Simulation summary

| Formula | Symmetry | Case | Functional | Result | experiment |
|---|---|---|---|---|---|
| TlGaF6 | R-3, No. 148 | biaxially strained by -1.5% in the (0001) plane | revM06 | calculated smallest direct gap 7.325 eV | - |
| Sn2PtS3Se3 | P3m1, No. 156 | ε_[1-100] = +0.5%, uniaxial | TPSSh | calculated band gap 0.87 eV | - |
| A15 Nb3Al | Pm-3n | - | HSE06 | calculated band gap 0.00 eV | band gap 0 eV (a metal, no gap) |
| Hf2ZrSe4Te2 | Cm | at 6 GPa | r2SCAN+D3(BJ) | lattice constant a 19.30 Å; lattice constant b 3.706 Å; lattice constant c 5.998 Å; density 7.890 g/cm³; mean distance to the nearest neighbour 2.667 Å; shortest distance from Te to its first shell of neighbours 2.814 Å | - |